Calculated properties

Experimentally, RuSi0.5Ge0.5 (alloy, P213) at ambient pressure has a band gap of 0.2 eV (electrical transport). At the PBE0@PBE level, Ru2GeSi (#4) (under 3 GPa pressure) (remark: doubtful: the step to a band edge, which was taken from another method's bands, may not hold here) shows a theoretical band gap of 0.81 eV.
At the GFN1-xTB (tight binding) level, 2H-Ge shows an elastic stiffness coefficient c44 of 27.39 GPa.
According to HSE06@PBE, BeZnS2 (#156) ((0001) biaxial strain, ε = +3%) has a theoretical band gap of 4.19 eV.
Measurements on HfO2 (phase not stated) find a band gap of 6.0 eV (gate dielectric). According to LDA, cotunnite HfO2 ((100) biaxial strain, ε = -1.5%) has a theoretical band gap of 3.08 eV.
At the rev-vdW-DF2 level, Ge2SSe (#11) shows an E − E(Pmn21 ordering) of -0.339 meV per atom.
At the EAM (force field) level, Fe5Co2Pd2Ni (#38) (remark: doubtful: it relaxed to a cell whose proportions differ from the given one's by over 8%) shows a minimum optical phonon frequency ω_min at the Γ point (imaginary modes negative) of 44.24 cm^-1.
According to LDA, CdHg3Se2Te2 (Pm) (-3.6% biaxial strain in the (001) plane) has a theoretical band gap of 0.00 eV.
According to PBE, NbMoSe4 (#187) has a theoretical band gap of 0.00 eV.
According to GFN1-xTB (tight binding), SnSi4C5 (#44) ((001) biaxial strain, ε = -0.5%) has an electron effective mass m* of 0.43 mₑ.
According to PBEsol, RhAgCu2 (#25) has a mass density of 10.43 g/cm^3, a nearest-neighbor distance averaged over all atoms of 2.608 Å, an a-axis length of 2.670 Å, a unit-cell edge length b of 4.271 Å, a c-axis length of 4.717 Å and an average Rh-site bond length (12 nearest neighbors) of 2.655 Å.
According to PBE, CdMnTi2O6 (#148) (R-3 ordering, 100% unlike pairs) has an E_f of -2.34 eV per atom.
At the r²SCAN level, a sheet of SnMgO2 (+1% biaxial strain in its plane) shows an electron effective mass m* of 0.74 mₑ.